crystal; symmetry; system; theory; result; experimental value
Ti3VO8; Cmmm; started as Cmmm (form 1); GGA-PBEsol; "lattice constant a 6.457 Å; b-axis lattice constant 6.490 Å; c 5.821 Å; theoretical density 4.391 g/cc; avg. NN distance rNN 1.922 Å; minimum nearest-neighbour distance for V 1.900 Å"; -
MgCdZnTe3; P3m1; -; GGA-PBEsol; elastic Debye temperature θD 181.5 K; -
Li4YTaO6; C2; -; GW (G0W0@PBEsol); calculated Eg 6.00 eV; -
Ca2BiTaO6; I4/m; at 10 GPa; HSE06@PBE; calculated direct gap Eg,dir 3.554 eV; -
CuGeSb2Te5; P3m1; -1% uniaxial strain along [1-100]; rev-vdW-DF2; average volume per atom 28.1 Å3/atom; -
InGaTe2; I222; at 2 GPa; LDA; average volume per atom 25.9 Å3/atom; -
LiMgSb; P4/nmm; -; GGA-PBEsol; "elastic tensor component C33 71.41 GPa; elastic tensor component C44 32.30 GPa"; -
CrCoNi2B4; Pm; -1.5% biaxial strain in the (001) plane; GGA-PBE; calculated Eg 0.00 eV; -
hexagonal ReB2; P63/mmc; -; rSCAN; formation energy -0.46 eV atom⁻¹; -
Ni3AgCuIn; P-6m2; at 5 GPa; LDA; electronic DOS in a window of about ±0.2 eV centered on the Fermi energy 0.633 states/eV per atom; -
Ge2SiC; P-6m2; -; MS2; calculated Eg 0.00 eV; -
W3Mo5; C2; +2.4% biaxial strain in the (001) plane; r²SCAN; average volume per atom 16.2 Å3/atom; -
wurtzite zinc sulfide; P63mc; -1.2% biaxial strain in the (0001) plane; GGA-PBE; "energy difference ΔE with respect to the unstrained lattice 2.853 meV/atom; direction-averaged in-plane stress σip (positive for tension) -1.778 GPa"; -
sodium iodide; Pm-3m; -; r2SCANh; calculated direct gap Eg,dir 3.824 eV; NaI (Fm-3m): band gap = 5.9 eV (at an uncertain temperature)
Sn3Si7; I-4m2; -; optB88-vdW; electronic DOS in a window of about ±0.2 eV centered on the Fermi energy 0.126 states/eV per atom; -
tetracobalt nitride; Pm-3m; spins ferromagnetic; vdW-DF-cx; formation energy -0.03 eV atom⁻¹; -